DFT results

At the DFT-PBEsol level, Mg3CdZn4Se8 in P3m1 (remark: doubtful) shows an average ε_∞ of 6.407, an average κ_L at room temperature of 5.888 W/(m·K), a lattice thermal conductivity κ_⊥ (normal to c) at room temperature of 7.112 W/(m·K), a c-axis phonon thermal conductivity κ_ph at room temperature of 3.439 W/(m·K), a lattice thermal conductivity (κ_xx + κ_yy + κ_zz)/3 at room temperature with one isotope per element of 6.113 W/(m·K) and a directionally averaged long-wavelength refractive index of 2.531.
At the DFT-r2SCAN level, tetragonal MgSn2ZnSe4 in P-42m shows a mean atomic volume of 30.6 A^3/atom.
According to DFT-HSE06, Mg2As2S4BrCl in Cm has a compression modulus of 23 GPa.
According to HISS+SOC, BaSrCa2Ni4Si4 in I4mm has a mean atomic volume of 22.6 A^3/atom.
According to GAM, chalcopyrite cadmium germanium arsenide in I-42d (-3% strain applied along the [110] axis) has a strain energy of 5.747 meV/atom and a uniaxial stress (tension positive) of -2.167 GPa.
When unstrained NbN (P63/mmc) is measured, the volume is 10.55 Å³/atom (diffraction). According to HISS, δ′-niobium mononitride in P6_3/mmc (-1.5% strain applied along the [1-100] axis) has a mean atomic volume of 10.3 A^3/atom.
According to rev-vdW-DF2, tetragonal Fe2IrAl3 in P4/mmm has a total magnetic moment per atom of 0.18 Bohr magnetons per atom.
At the DFT-r2SCAN level, orthorhombic CdBe3S3Se in Pmm2 shows a mean atomic volume of 17.5 A^3/atom.
At the DFT-HSE06 level, tetragonal KCdAs in P4/nmm shows a calculated energy band gap of 0.89 eV.
At the DFT-PBEsol level, orthorhombic Hf2MnVPt4 in Cmmm (remark: doubtful) shows a mean atomic volume of 15.6 A^3/atom.
At the DFT-HSE06 level, cubic Ga4Sb3P in P-43m (-3% strain applied along the [111] axis) shows a calculated E_g^dir of 0.726 eV.
According to MACE-MPA-0 (machine-learned potential), cubic MnSi4 in Im-3m (remark: without LO-TO splitting) has a highest optical phonon frequency at Γ of 493 cm⁻¹.
According to PET-OMAD-S (machine-learned potential), LaAgCdAs2 in P3m1 has a softest optical mode frequency at q = 0 (negative if unstable) of 59.92 cm⁻¹, an average κ_L at room temperature of 1.834 W/(m·K), a lattice thermal conductivity κ_⊥ (normal to c) at room temperature of 2.197 W/(m·K), a c-axis phonon thermal conductivity κ_ph at room temperature of 1.109 W/(m·K) and a lattice thermal conductivity (κ_xx + κ_yy + κ_zz)/3 at room temperature with one isotope per element of 1.838 W/(m·K).
At the PET-OMAD-S (machine-learned potential) level, hexagonal AgCu2Pt in P-6m2 shows a modulus of rigidity (Hill average) of 55.38 GPa, a VRH Young's modulus of 149.2 GPa, a C11 of 260.5 GPa, a C12 of 141.3 GPa, a C13 of 99.93 GPa and a C33 of 262.7 GPa.
According to HSE06+D3, hexagonal Ga2TeSe in P-6m2 (+2.4% uniaxial deformation along [11-20], cell otherwise fixed) has a softest optical mode frequency at q = 0 (negative if unstable) of 14.43 cm⁻¹.
When unstrained GaS (β, P63/mmc) is measured, the highest zone-centre phonon is 360.7 cm⁻¹ (293 K, A1g, Raman-active modes, Raman scattering). At the DFT (LDA) level, β-GaS in P63/mmc (+3.38% shear strain between [1-100] and [11-20]) (remark: without LO-TO splitting) shows a highest optical phonon frequency at Γ of 376 cm⁻¹.